{"formula": "orthorhombic Pb2Cs2Cl3I3", "sg": "#47", "xc": "MACE-MPA-0 (machine-learned potential)", "formation enthalpy [eV atom⁻¹]": -1.40}
{"formula": "rhombohedral ZrSiC2", "sg": "#160", "xc": "GGA-PBEsol", "formation enthalpy [eV atom⁻¹]": 0.03}
{"formula": "Ti4NbN5", "sg": "Immm", "xc": "GGA-PBEsol", "formation enthalpy [eV atom⁻¹]": -1.82}
{"formula": "orthorhombic CdSbS2Cl", "sg": "#62", "xc": "GGA-PBEsol", "remark": "doubtful: it includes the strain energy of another functional's geometry", "formation enthalpy [eV atom⁻¹]": -0.62}
{"formula": "monoclinic Tl3AsSe2S", "sg": "#8", "xc": "GGA-PBEsol", "formation enthalpy [eV atom⁻¹]": -0.27}
{"formula": "In4TeSe2S", "case": "nanosheet", "xc": "GGA-PBEsol", "remark": "doubtful: it includes the strain energy of another functional's geometry", "formation enthalpy [eV atom⁻¹]": -0.42}
{"formula": "tetragonal In2Ni", "sg": "#140", "xc": "GGA-PBE", "formation enthalpy [eV atom⁻¹]": -0.11}
{"formula": "orthorhombic NiPtTi2Si2", "sg": "#26", "xc": "MACE-MPA-0 (machine-learned potential)", "formation enthalpy [eV atom⁻¹]": -0.93}
{"formula": "AlMoB MAB phase", "xc": "r²SCAN", "formation enthalpy [eV atom⁻¹]": -0.48, "experimental value": "formation enthalpy -132 kJ/mol (layered orthorhombic AlMoB, ceramic, 298 K, thermal analysis and calorimetry with literature data for MoB and Al)"}
{"formula": "monoclinic Al3Ga3Co2Pt2", "sg": "#6", "xc": "PET-OMat-S (machine-learned potential)", "formation enthalpy [eV atom⁻¹]": -0.57}
{"formula": "monoclinic VNbTa4C4", "sg": "#12", "xc": "LDA", "remark": "doubtful: it includes the strain energy of another functional's geometry", "formation enthalpy [eV atom⁻¹]": -0.64}
{"formula": "orthorhombic Ga2InSc2N5", "sg": "#44", "xc": "SevenNet-0 (machine-learned potential)", "formation enthalpy [eV atom⁻¹]": -0.73}
{"formula": "ilmenite-type sodium bismuthate(V)", "xc": "AM05", "remark": "doubtful: it includes the strain energy of another functional's geometry", "formation enthalpy [eV atom⁻¹]": -1.14}
{"formula": "InSb3Se4Te2", "case": "nanosheet", "xc": "GGA-PBEsol", "formation enthalpy [eV atom⁻¹]": -0.21}
{"formula": "TaMo2N3", "sg": "R32", "xc": "rSCAN", "formation enthalpy [eV atom⁻¹]": -0.77}
{"formula": "orthorhombic Pb4Pt", "sg": "#68", "xc": "PET-OMAD-S (machine-learned potential)", "formation enthalpy [eV atom⁻¹]": -0.11}
{"formula": "orthorhombic In8Sb7As", "sg": "#42", "xc": "PET-OMAD-S (machine-learned potential)", "formation enthalpy [eV atom⁻¹]": -0.09}
{"formula": "hexagonal WZrC2", "sg": "#187", "xc": "PET-OMat-S (machine-learned potential)", "formation enthalpy [eV atom⁻¹]": -0.44}
{"formula": "orthorhombic MoWSe2Te2", "sg": "#31", "case": "nanosheet, 1-layer", "xc": "GGA-PBE", "remark": "doubtful: it includes the strain energy of another functional's geometry", "formation enthalpy [eV atom⁻¹]": -0.28}
{"formula": "GaAl2", "sg": "C2/m", "xc": "PET-OMAD-S (machine-learned potential)", "formation enthalpy [eV atom⁻¹]": 0.02}
{"formula": "W3TaMo2B2P2", "sg": "Pm", "xc": "LDA", "remark": "doubtful: it includes the strain energy of another functional's geometry", "formation enthalpy [eV atom⁻¹]": -0.34}
{"formula": "2H-niobium diselenide", "sg": "#194", "xc": "r2SCAN+D3(BJ)", "formation enthalpy [eV atom⁻¹]": -0.99}
{"formula": "monoclinic PtSn2S2Se4", "sg": "#8", "case": "nanosheet, 1-layer", "xc": "PBE+D3(BJ)", "formation enthalpy [eV atom⁻¹]": -0.32}
{"formula": "SnGeBi4Te8", "sg": "C2/m", "xc": "rev-vdW-DF2", "formation enthalpy [eV atom⁻¹]": -0.22}
{"formula": "InNbO3", "sg": "R3m", "xc": "GGA-PBEsol", "formation enthalpy [eV atom⁻¹]": -2.09}
{"formula": "HfSn2Se6", "sg": "C2/m", "case": "sheet, 1 layer", "xc": "PBE+D3(BJ)", "formation enthalpy [eV atom⁻¹]": -0.55}
{"formula": "ilmenite-type magnesium metagermanate", "xc": "GGA-PBE", "formation enthalpy [eV atom⁻¹]": -2.03, "experimental value": "MgGeO3 (phase not stated): formation enthalpy -1208.3 kJ/mol (298 K)"}
{"formula": "rhombohedral AlIn4Sb5", "sg": "#160", "xc": "GGA-PBEsol", "formation enthalpy [eV atom⁻¹]": -0.07}
{"formula": "Ta3WN4", "sg": "P-6m2", "xc": "PET-OMAD-S (machine-learned potential)", "formation enthalpy [eV atom⁻¹]": -1.10}
{"formula": "CsRbCl2", "sg": "P-3m1", "xc": "PW91", "remark": "doubtful: it includes the strain energy of another functional's geometry", "formation enthalpy [eV atom⁻¹]": -1.99}
{"formula": "monoclinic AlInS3", "sg": "#8", "xc": "GGA-PBEsol", "formation enthalpy [eV atom⁻¹]": -0.80}
{"formula": "monoclinic Sn3Cd2O8", "sg": "#12", "xc": "GGA-PBE", "formation enthalpy [eV atom⁻¹]": -1.46}